Rb2SbCl6 (P4/mmm, No. 123)
functional: HSE06
computed minimum direct band gap: 0.56 eV

Cu2CdO2 (C2/c, No. 15)
functional: r2SCAN
computed minimum direct band gap: 0.46 eV

ZrPtSn (F-43m)
functional: HSE06
computed minimum direct band gap: 2.17 eV

potassium manganese chloride (P6322, No. 182)
functional: r2SCAN+U
computed minimum direct band gap: 4.83 eV

LiAsSe2 (R-3, No. 148)
functional: r2SCAN
computed minimum direct band gap: 1.90 eV
experiment: LiAsSe2 (Cc): band gap 1.06 eV (powder)

CaHg4F10 (R-3m, No. 166)
functional: HSE06
computed minimum direct band gap: 3.24 eV

Rb2MnF5 (P4/mmm, No. 123)
functional: r2SCAN+rVV10
computed minimum direct band gap: 1.69 eV

GdNBr3 (F222, No. 22)
functional: HSE06
computed minimum direct band gap: 5.09 eV